DFT results

- trigonal SrSn₂Se₃ [P-3m1, No. 164]: SevenNet-0 (machine-learned potential) formation energy -1.0 eV atom⁻¹
- trigonal AlSiCN [P3m1, No. 156], vanadium incorporated on the silicon sublattice, 1 out of 18: DFT-HSE06 (remark: doubtful: it includes the strain energy of another functional's geometry) substitutional energy 1.9 eV
- pyrite-type ZnO₂, rhenium incorporated on the zinc sublattice (Re_Zn), 1 out of 8: DFT-r2SCAN total magnetic moment per cell 6.999 μB, highest spin magnetic moment among all atomic sites 0.690 μB
- rhombohedral CaSnO₃ [R-3, No. 148], cobalt incorporated on the tin sublattice (Co_Sn), 1 out of 8: HSEsol calculated largest gap near E_F 2.467 eV, calculated E_LUMO − E_HOMO 2.467 eV, total magnetic moment per cell 5 μB, highest spin magnetic moment among all atomic sites 3.347 μB [experiment: undoped CaSnO3 (R-3): band gap 4.4 eV (powder, optical absorption)]
- (010)-oriented orthorhombic Pd₂SnP surface [Pnma, No. 62], film 9.2 angstroms in thickness: PET-MAD-S 1.6 (machine-learned potential) surface energy σ 1.0 J/m^2
- hexagonal LaPtBi [P6₃mc, No. 186]: DFT-HSE06 density of states within about 0.2 eV of the Fermi energy 0.225 states/eV per atom
- CaTl2O4 [Cmcm], Mg substituting for Ca, 1 in 6: r2SCAN+SOC (remark: doubtful: it includes the strain energy of another functional's geometry) substitutional energy 1.9 eV
- WMo2CrN4 [P3m1], Sn substituting for Cr (site 1 of 2), 16.7% Sn: DFT-PBEsol (remark: doubtful) cell length a 2.826 angstrom, lattice parameter c 22.38 angstrom, average bond length at the dopant site (6 nearest neighbors) 2.255 angstrom, atomic volume change ΔΩ/Ω_0 2.962 %
- SrAg6Zn6 [C2/m], neutral Zn vacancy (site 1 of 3), 26-atom cell: DFT-PBEsol density of states within about 0.4 eV of the Fermi energy 0.342 states/eV per atom
- tetragonal RuPtAl₂ [P4/mmm, No. 123], gold incorporated on the platinum sublattice (Au_Pt), 1 out of 8: PBEsol+DMFT largest paramagnetic-state d-shell local moment at long times 0.073 μB, maximum equal-time d-shell moment 1.366 μB
- orthorhombic In₂SnTeO₈ [Cmmm, No. 65]: HSE12s+SOC calculated direct band gap 2.998 eV
- tetragonal TiAgZnIn [P4mm, No. 99]: DFT-PBEsol elastic tensor component C13 91.59 GPa, elastic tensor component C33 139.6 GPa, elastic tensor component C44 60.06 GPa, Poisson's ratio (Hill) 0.322, polycrystalline longitudinal sound velocity 4.496 km/s, v_t (polycrystal) 2.303 km/s
- trigonal Ga₄Al₂P₃Sb₃ [P3m1, No. 156], zinc incorporated on the gallium sublattice (Zn_Ga) (site 4 of 4), 1 out of 12: mBEEF calculated E_LUMO − E_HOMO 0.000 eV
- (001)-oriented monoclinic CuIn₂Sb₂ surface [P2₁/c, No. 14], film 11.2 angstroms in thickness: DFT-HSE06 density of states within about 0.2 eV of the Fermi energy 0.289 states/eV per atom
- CuF₃, oxygen incorporated on the fluorine sublattice (O_F) in a sheet, 1 out of 24: DFT-HSE06 (remark: doubtful) conduction band minimum below the vacuum level 7.9 eV
- triclinic Ag₁₄MnAu [P-1, No. 2]: DFT-PBEsol formation energy 0.0 eV atom⁻¹
- triclinic YAg₉Bi₂ [P-1, No. 2], neutral vacant bismuth site (Va_Bi), 36-site supercell: DFT-HSE06 density of states within about 0.4 eV of the Fermi energy 0.354 states/eV per atom
- (11-20)-oriented hexagonal YAu₂In surface [P6₃/mmc, No. 194], film 9.4 angstroms in thickness: DFT-r2SCAN surface energy σ 1.1 J/m^2
- monoclinic Mg₃BeGe₄P₈ [C2, No. 5]: DFT-HSE06 mean separation ⟨d⟩ between magnesium and its 4 closest neighbors 2.495 angstrom, mean separation ⟨d⟩ between beryllium and its 4 closest neighbors 2.274 angstrom
- CsPbI3 [Cmcm], (110) surface, 9.0 Å film: DFT-HSE06 ionisation energy 6.1 eV [experiment: CsPbI3 (orthorhombic perovskite, Pnma): ionisation energy 6.25 eV (film, UPS with fitted band onset)]
- (100)-oriented orthorhombic Pd₃In₂Sb surface [Cmcm, No. 63], film 12.2 angstroms in thickness: PET-OMat-S (machine-learned potential) surface energy σ 0.8 J/m^2
- monoclinic Ge₃Si [C2, No. 5], gallium incorporated on the silicon sublattice (Ga_Si) (next to 3 Ge and 1 Si), 1 out of 6: PET-OMat-S (machine-learned potential) substitutional energy 0.0 eV
- RhPS [P213]: BEEF-vdW mean atomic volume 16 A^3/atom
- rhombohedral InSbO₃ [R3m, No. 160], lead incorporated on the antimony sublattice (Pb_Sb), 1 out of 7: DFT-PBEsol total magnetic moment per cell 1 μB, highest spin magnetic moment among all atomic sites 0.128 μB